Calculated properties

compound  symmetry  system  theory  remark  highest zone-center phonon frequency [cm⁻¹]  experiment
Y₂AuCd  Fm3̄m  -  r²SCAN  without LO-TO splitting  148  -
VSnSe₂Te₂  P2/m  -  rVV10  not the ground state; without LO-TO splitting  245  -
Sc₃TiPd₁₂  P3̄m1  -  SevenNet-0 (machine-learned potential)  without LO-TO splitting  198  -
CaSiF₆  R3̄  -  PET-MAD-S 1.6 (machine-learned potential)  without LO-TO splitting  706  -
Co4RuAl3  P4mm  -  PET-OMat-S (machine-learned potential)  without LO-TO splitting  401  -
Ru₂Ir₂Co  R3m  -  MACE-MPA-0 (machine-learned potential)  without LO-TO splitting  216  -
Ta8Ge  I4/mmm  -  PET-OMat-S (machine-learned potential)  without LO-TO splitting  186  -
sellaite (MgF₂)  -  ε_biax = -3% in the (001) plane  CHGNet 0.3.0 (machine-learned potential)  without LO-TO splitting  478  unstrained MgF2 (rutile, P42/mnm): highest zone-centre phonon = 511.2 cm⁻¹ (single crystal, 300 K, Raman spectroscopy)
Pb₄HgS₄Te  I4/m  -  MACE-MPA-0 (machine-learned potential)  without LO-TO splitting  200  -
Ga₄Fe₄C  I4/mmm  -  MACE-MPA-0 (machine-learned potential)  without LO-TO splitting  835  -
ScAgLi₂  Fm3̄m  -  SevenNet-l3i5 (machine-learned potential)  without LO-TO splitting  350  -
CoNi3Al4  P4/mmm  -  HSE  without LO-TO splitting  374  -